Pr6N3S4Br (Pnma): theory against experiment

Volume
- calculated, r2SCAN meta-GGA: 23.24 Å³/atom
- measured: 22.57 Å³/atom (diffraction)